{"formula": "tetragonal MgN2Sn", "sg": "I-42d, tetragonal", "case": "under uniaxial strain of +1% in the [100] direction", "xc": "GLLB-SC", "calculated E_gap [eV]": 2.40, "experiment": "unstrained MgN2Sn (alloy, Fm-3m): band gap 2.3 eV"}
{"formula": "rhombohedral CsP3Zn4", "sg": "R-3m, rhombohedral", "xc": "M06", "calculated E_gap [eV]": 1.65}